First-principles data

compound & symmetry & system & functional & remark & result & observed \\
\hline
Te2As2S & C2/m & - & LDA & - & volume 24.6 Å³ per atom & - \\
tetragonal BaTiO3 & P4mm & -3% biaxial strain in the (100) plane & rigid-ion Morse (force field) & doubtful & volume 12.5 Å³ per atom & unstrained BaTiO3 (P4mm): volume = 12.85 Å³/atom (diffraction) \\
trigonal CaMg2Bi2 & P-3m1, #164 & uniaxial strain ε = -0.5% along [1-100] & GW (G0W0 from PBEsol) & - & computed smallest direct gap 1.056 eV & - \\
RuCoNi2Si8 & R-3m & +1.2% biaxial strain in the (11-20) plane & MACE-MPA-0 (machine-learned potential) & - & volume 13.8 Å³ per atom & - \\